hexagonal H₄AsF [P6₃mc]
functional: PBE
calculated density: 0.982 g/cm^3
nearest-neighbor distance averaged over all atoms: 1.348 angstrom
average As-site bond length (4 nearest neighbors): 1.689 angstrom

tetragonal ordered InAs₀.₅Sb₀.₅ [P4̄m2], in the In₂PSb lattice
functional: HSE03+SOC
remark: doubtful: so small a gap may close between the k-points
computed electronic band gap: 0.1 eV
lab value: InAs0.5Sb0.5 (alloy, zinc blende, F-43m): band gap = 0.11 eV (film, 5 K, magneto-infrared transmission)

Mn6AlGaC2 [Fm-3m]
functional: PBE
remark: doubtful
density of states within about 0.2 eV of the Fermi energy: 0.715 states/eV per atom

hexagonal SiO₂ (silicon dioxide) [P6₃22], +2.4% biaxial strain in (0001), no Poisson relaxation
functional: Tersoff (force field)
lowest zone-center optical phonon frequency (negative if imaginary): -168.9 cm⁻¹

SrCd2As2 [P-3m1], +1.2% biaxial strain in the (0001) plane
functional: HSE06@PBE
computed electronic band gap: 0.8 eV

GeSnI4, sheet
functional: MACE-MPA-0 (machine-learned potential)
formation energy from the elements: -0.6 eV atom⁻¹

alpha-zinc thioaluminate
functional: PBEsol
CBM effective mass: 0.42 m_e

rhombohedral GeBiSbS₄ [R3m]
functional: TPSS
computed electronic band gap: 0.0 eV

In4Ga3AlN8 [Pm], -1% biaxial strain in the (001) plane
functional: PBE
volume per atom: 13 Å³ per atom

monoclinic ordered Mg₀.₅Cd₀.₅GeO₂ [Pm]
functional: PBE
calculated density: 3.969 g/cm^3
nearest-neighbor distance averaged over all atoms: 1.953 angstrom
length of lattice vector a: 5.751 angstrom
unit cell dimension b: 3.305 angstrom
c: 7.774 angstrom
lattice parameter β (conventional cell): 101.6 °

orthorhombic Ti₂ZrPb₃O₉ [Pmm2], +1% biaxial strain parallel to (001)
functional: r²SCAN
remark: doubtful
CBM effective mass: 1.22 m_e

tetragonal TaHf₄C₅ [I4/mmm]
functional: MS2
remark: doubtful: it includes the strain energy of another functional's geometry
formation energy from the elements: -0.9 eV atom⁻¹

rhombohedral ordered Ge₀.₇Si₀.₃ [R3m], -0.5% biaxial strain parallel to (112̄0)
functional: GFN1-xTB (tight binding)
volume per atom: 23 Å³ per atom

trigonal Sc₂InN₃ [P3̄m1], +1.6% biaxial strain parallel to (0001)
functional: PBE
strain energy: 7.600 meV/atom
average of the two in-plane principal stresses (tension taken as positive): 6.600 GPa

orthorhombic ordered In₀.₇₅Ga₀.₂₅Se [Cmmm], under uniaxial strain of -1.5% in the [001] direction
functional: PBEsol
volume per atom: 23 Å³ per atom

orthorhombic ordered PbZr₀.₅Ti₀.₅O₃ [Pmm2]
functional: r²SCAN
remark: doubtful: it includes the strain energy of another functional's geometry
formation energy from the elements: -2.7 eV atom⁻¹

CrTiHfN3 [P3m1], +2.4% uniaxial strain along [0001]
functional: PBEsol
density of states within about 0.4 eV of the Fermi energy: 0.353 states/eV per atom
largest local magnetic moment (spin contribution): 2.165 μ_B
strain energy: 5.509 meV/atom
uniaxial stress (tension positive): 7.784 GPa

SnS2, sheet, +1.5% biaxial strain in its plane
functional: HSE06@PBE
computed Eg (direct): 2.590 eV

monoclinic ZrS₂ (zirconium(IV) sulfide) [P2₁/c], under uniaxial strain of +1.5% in the [001] direction
functional: PBEsol
maximum first-shell bond length around zirconium: 2.665 angstrom
average lateral strain: -0.317 %

rock-salt hafnium mononitride
functional: LAK
density of states within about 0.2 eV of the Fermi energy: 0.303 states/eV per atom
mean Fermi speed: 10.88 10⁵ m/s

HfSeTe, 2D slab, ε_biax = +4.8% in plane
functional: PBE
computed Eg (direct): 0.931 eV

trigonal ordered BeZnS₁.₅Se₀.₅ [P3m1]
functional: PBE+D3
computed electronic band gap: 2.0 eV

tetragonal Al₈Fe₄Gd [I4/mmm], -2.4% biaxial strain in (001), no Poisson relaxation
functional: PBEsol
nearest-neighbor distance averaged over all atoms: 2.521 angstrom
shortest Al nearest-neighbour distance: 2.458 angstrom
maximum first-shell bond length around aluminum: 3.131 angstrom

VSe₂ (vanadium diselenide), 2D slab
functional: HSE06
computed electronic band gap: 1.0 eV